DFT results

LiHoO2 (P21/c) | DFT-r2SCAN | mean Bader charge on lithium atoms 0.89 e | mean Bader charge on holmium atoms 2.14 e | mean Bader charge on oxygen atoms -1.51 e
Rb4H2IBr (P2/m) | r²SCAN+rVV10 | mean Bader charge on rubidium atoms 0.80 e | mean Bader charge on hydrogen atoms -0.78 e | mean Bader charge on iodine atoms -0.80 e | mean Bader charge on bromine atoms -0.84 e
TaNi2Te2Se (P21/m) | r²SCAN+rVV10 | shear modulus 17.7 GPa | elastic modulus 45.4 GPa | lateral contraction ratio ν 0.28 | density 7.91 g cm⁻³ | inverse volume compressibility 27.4 GPa | universal anisotropy factor A_U 4.5
TaFeIrGa (#216) | DFT-r2SCAN | CIELAB lightness L* 74 | CIELAB a* -1 | CIELAB yellow-blue coordinate b* 1 | CIELAB chroma C* 1
Ra2Ni(OH)6 (#14) | r²SCAN+U | average Bader volume per Ra atom 25.8 Å3 | average Bader volume per Ni atom 9.3 Å3 | average Bader volume per O atom 14.8 Å3 | average Bader volume per H atom 2.3 Å3
Pd5CdSe (#123) | DFT-r2SCAN | V_zz at the Cd nucleus -0.30 ×10²¹ V/m² | electric field gradient asymmetry η at the cadmium nucleus 0.00
Ba3Te2Se (#71) | r²SCAN+rVV10 | mean Bader charge on barium atoms 1.42 e | mean Bader charge on tellurium atoms -1.40 e | mean Bader charge on selenium atoms -1.46 e
Cu(SO4)2 (#12) | r²SCAN+rVV10 | E above hull 146 meV atom⁻¹ | crystal binding energy relative to isolated atoms 4.00 eV atom⁻¹ | density 3.07 g cm⁻³
C16H13Br2NO (#11) | r²SCAN+rVV10 shifted to the HSE06 gap | E_onset (direct absorption, α = 1/μm) 3.02 eV | calculated blueshift of the absorption onset from the bandgap 0.08 eV | E_onset (direct absorption, α = 10/μm) 3.17 eV | direct contribution to the absorption coefficient at 589 nm 0.00 per μm | ideal solar conversion efficiency of a 0.5 micron thick PV cell without phonon-assisted absorption 4.3 %
ZrNbMn2 (P4/mmm) | DFT-r2SCAN | saturation magnetisation μ_0M_s 0.66 T | spin polarization ratio at the Fermi level -27 %
La6BiAs2Se3 (#12) | r²SCAN+rVV10 | elastic modulus c11 156 GPa | elastic modulus c12 23.0 GPa | elastic modulus c13 27.0 GPa | elastic modulus c22 120 GPa | elastic modulus c23 66.7 GPa | elastic modulus c33 112 GPa
LaAg2In (#194) | DFT-r2SCAN | V/N 24.1 A^3/atom; vs expt.: LaAg2In (Fm-3m): volume = 22.90 Å³/atom (diffraction)